DFT results

TlCu3Se2 [C2/m] was studied in HSE06, where its volume equals 20.3 Å³ per atom. Within PBEsol, Y9Zn2Ga [Cmmm] is found to have a volume of 26.6 Å³ per atom. C8N4H24BrCl [P2_1] was studied in r2SCAN, where its volume equals 8.9 Å³ per atom. Within HISS, WMoRuPt [Pmmm] is found to have a volume of 14.5 Å³ per atom. Cu2HgSiS4 [Pmn21] was studied in PET-MAD-S 1.6+D3(BJ) (machine-learned potential), where its volume equals 18.9 Å³ per atom. LiSnAs [R-3m] was studied in PBEsol, where its volume equals 21.7 Å³ per atom. Within SevenNet-l3i5 (machine-learned potential), ScInGaAlAs4 [Pm] is found to have a volume of 26.5 Å³ per atom. Cd2Mn3O8 [C2/m] was studied in HSE06 (remark: not the ground state), where its volume equals 11.2 Å³ per atom. When it is measured, the volume is 11.22 Å³/atom (diffraction). Within PET-OMat-S (machine-learned potential), NbMoCr3C2 [Cm] is found to have a volume of 10.8 Å³ per atom. WIr [P4/mmm] was studied in PET-OMat-S (machine-learned potential), where its volume equals 15.2 Å³ per atom. When WIr (Pmma) is measured, the volume is 14.78 Å³/atom (diffraction). KBr3 [R-3m] was studied in PBEsol, where its volume equals 46.2 Å³ per atom. ordered MgZr0.5Ti0.5O3 [R3] was studied in PBEsol, where its volume equals 10.8 Å³ per atom. Within HSE06, Hf3Ni2Si3Ge [Cm] is found to have a volume of 15.2 Å³ per atom. Within PBEsol, ordered Ba0.25Sr0.75CuO2 [Cm] is found to have a volume of 14.6 Å³ per atom. Ti3MoC4 [R-3m] was studied in r2SCAN, where its volume equals 10.2 Å³ per atom. Within SevenNet-l3i5 (machine-learned potential), Ba2TlPCl2 [P-6m2] is found to have a volume of 36.8 Å³ per atom.